formula, space group, case, observed, theory, mean atomic volume [Å³/atom]
LaTaO4, Cmc21, +1% uniaxial strain along [010], unstrained LaTaO4 (Cmc21): volume = 13.61 Å³/atom (diffraction), rev-vdW-DF2, 13.7
NiCo3Pd2Pt2, C2/m, -, -, PET-OMat-S (machine-learned potential), 13.3